Simulation summary

Experiment gives Ca2SiO4 (P21/c) a volume of 12.32 Å³/atom (diffraction). PBEsol gives dicalcium silicate (C2/c, no. 15) a V/N of 13.4 A^3/atom.
PET-OMat-S+D3(BJ) (machine-learned potential) predicts that Bi4 Cl4 S3 Se1 (Pm, no. 6) has a V/N of 25.9 A^3/atom.
PET-OMat-S (machine-learned potential) predicts that Pt5 W1 Zn4 (P4/mmm, no. 123) has a V/N of 14.8 A^3/atom.
r²SCAN+rVV10 gives MnIrCl6 (C2) a V/N of 22.4 A^3/atom.
r²SCAN gives ordered In<sub>0.4</sub>Al<sub>0.2</sub>Ga<sub>0.4</sub>As<sub>0.8</sub>Sb<sub>0.2</sub> (Cm, no. 8) a V/N of 26.2 A^3/atom.
HSE06 predicts that CuSn2GaO4 (C2/m) has a V/N of 14.4 A^3/atom.
SevenNet-0 (machine-learned potential) predicts that Fe6GeGa (P-6m2) has a V/N of 12.0 A^3/atom.
In experiments on Cd2SnO4 (Pbam), the volume is 12.51 Å³/atom (diffraction). PBEsol gives cadmium stannate (C2/m, no. 12) a V/N of 13.4 A^3/atom.
PBEsol predicts that Ga1 Hf1 Tl2 (Fmmm, no. 69) has a V/N of 21.1 A^3/atom.
PBEsol gives Al1 Au1 Ti1 (F-43m, no. 216) a V/N of 18.4 A^3/atom.
r²SCAN+D3(BJ) gives S4 Se2 Sn3 (C2/m, no. 12) a V/N of 24.2 A^3/atom.
Experiment gives PbSiO3 (P2/c) a volume of 14.79 Å³/atom (diffraction). MS2 predicts that lead metasilicate (Pm-3m, no. 221) has a V/N of 10.2 A^3/atom.
EAM (force field) gives Al3 Co1 Ta2 (R-3m, no. 166) (remark: doubtful: it relaxed to a cell whose proportions differ from the given one's by over 8%) a V/N of 16.0 A^3/atom.
PET-OMat-S (machine-learned potential) gives Ge1 Hf1 Pt1 (P-62m, no. 189) a V/N of 17.2 A^3/atom.
PBEsol predicts that Co6 Ni6 Pd3 Pt1 (Fmm2, no. 42) has a V/N of 11.6 A^3/atom.
PBEsol predicts that Br3 Fr1 Rb2 (P-3m1, no. 164) has a V/N of 43.0 A^3/atom.
HSE06 gives Ge1 I3 Tl1 (Pnma, no. 62) a V/N of 38.4 A^3/atom.
PBEsol predicts that Ge4 Lu1 Sc3 (Cm, no. 8) has a V/N of 19.1 A^3/atom.
MACE-MPA-0 (machine-learned potential) gives V7Ir (Im-3m) a V/N of 13.5 A^3/atom.
r²SCAN predicts that Ti4CrWGa4 (P4/m) has a V/N of 15.9 A^3/atom.
PBEsol gives Ge1 Sc2 Se1 (R-3m, no. 166) a V/N of 20.1 A^3/atom.
r²SCAN predicts that Fe3 Ni2 Pt4 (C2/m, no. 12) has a V/N of 13.4 A^3/atom.
HSE06 predicts that Cu2 Ge1 S2 Se1 (Cc, no. 9) has a V/N of 19.6 A^3/atom.
PBEsol gives CrNi5C2N2 (Cm) a V/N of 8.5 A^3/atom.